Simulation summary

NaLaSn₂O₆ (space group No. 121), (110) in-plane biaxial strain of +2%; DFT (PBEsol); a 5.622 Å; unit-cell edge length c 8.366 Å; crystallographic density D_x 6.223 g/cm³; average nearest-neighbor distance ⟨d_NN⟩ 2.157 Å; shortest Na nearest-neighbour distance 2.617 Å; distance from Na to its farthest first-shell neighbor 2.811 Å
VZr₂N₃ (space group No. 164); PET-OMAD-S (machine-learned potential); E_f -1.6 eV per atom
HfF₂I₂ (space group No. 65), under 1 GPa pressure; vdW-DF-C09; mean atomic volume 30 Å3/atom
TiTaSiGe (space group No. 47), +2% equibiaxial strain in (001), other strain components zero; DFT (PBE); average nearest-neighbor distance ⟨d_NN⟩ 2.628 Å; shortest Ti nearest-neighbour distance 2.611 Å; distance from Ti to its farthest first-shell neighbor 2.616 Å
ordered Sn₀.₂₅Si₀.₇₅O₂ (space group No. 12); SCAN (remark: doubtful: it includes the strain energy of another functional's geometry); E_f -2.6 eV per atom
Dy₂O₂Te (space group No. 139), (001) in-plane biaxial strain of +0.75%; CHGNet 0.3.0 (machine-learned potential); mean atomic volume 19 Å3/atom [lab value: unstrained Dy2O2Te (I4/mmm): volume = 19.09 Å³/atom (diffraction)]
HfZrSnS₆ (space group No. 156); PBE+D3(BJ); electron effective mass 0.54 m₀
ScAlO₃ (space group No. 161); DFT (PBEsol); hole conductivity effective mass (directional harmonic mean) 1.088 m₀
Pb2HfRuO6 (space group P4/mmm), at 5 GPa; DFT (PBE); magnetic moment 0.2 μB/atom
Co₁₅Al₄ (space group No. 123), (001) in-plane biaxial strain of -3%; DFT (PBEsol); magnetic moment 1.1 μB/atom
WNb2VO8 (space group Pm); DFT (PBEsol); DOS within ~0.4 eV of E_F 0.470 states/eV per atom; spin polarisation near the Fermi level 20.93 %; largest atomic spin magnetic moment 1.209 μ_B
ordered In₀.₅Al₀.₅Sb (space group No. 115), (001) in-plane biaxial strain of -1.5%; DFT (PBE); mean atomic volume 33 Å3/atom